Simulation summary

| Formula | Space group | Case | experiment | Functional | Remark | Result |
|---|---|---|---|---|---|---|
| monoclinic Ba2CdIn2O6 (barium cadmium indium oxide) | C2/m | - | - | BEEF-vdW | - | electron effective mass 0.37 electron masses |
| tetragonal Cd2SiS4 | I-42m | - | - | HSE06 | - | computed band gap 3.17 eV |
| trigonal Sr-Au-Ag-Zn compound SrAu2AgZn2 | P-3m1 | - | - | rSCAN | doubtful: it includes the strain energy of another functional's geometry | formation energy -0.44 eV per atom |
| tetragonal BeAg2PbS4 (beryllium silver lead sulfide) | I-4 | - | - | HSE06 | doubtful: it includes the strain energy of another functional's geometry | formation energy -0.40 eV per atom |
| tetragonal LaNiAs (lanthanum nickel arsenide) | I41md | - | - | r²SCAN | - | computed band gap 0.00 eV |
| Tl2YbCl4 | I4/mmm | - | - | r2SCAN+SOC | doubtful: it includes the strain energy of another functional's geometry | formation energy -1.72 eV per atom |
| cubic Mg4SnSiO8 | F-43m | - | - | HSE06 | - | computed smallest direct gap 5.053 eV |
| Ti2TaMo3 | Cmmm | +2% uniaxial strain along [100], other dimensions held | - | OFR2 | - | density of states within about 0.2 eV of the Fermi level 1.515 states/eV per atom; energy relative to the unstrained cell 4.297 meV/atom; uniaxial stress, positive in tension 4.855 GPa |
| PdNiSn4 | P4/mmm | on the lattice of PdAuSn4 | - | HISS+SOC | - | computed band gap 0.00 eV |
| rhombohedral BeCd4S2Se3 | R3m | - | - | PET-OMat-S (machine-learned potential) | - | lowest optical phonon at the zone centre (negative if imaginary) 25.24 cm⁻¹ |
| orthorhombic BaCO3 | Imm2 | - | BaCO3 (Pnma): volume = 15.22 Å³/atom (diffraction) | LDA | - | volume 15.1 Å³ per atom |
| orthorhombic ordered Hg0.25Cd0.75Te | Pmm2 | - | - | PET-OMAD-S (machine-learned potential) | - | formation energy -0.32 eV per atom |